Computed values

monoclinic H2 Mg7 O16 Si4 (space group C2); vdW-DF-cx; volume: 9.4 Å³/atom; vs observed: H2 Mg7 O16 Si4 (Pmma): volume 9.28 Å³/atom (diffraction)
wulfenite (PbMoO4); r2SCAN+rVV10 (remark: the highest of several in any direction); LO phonon at Γ: 896 cm⁻¹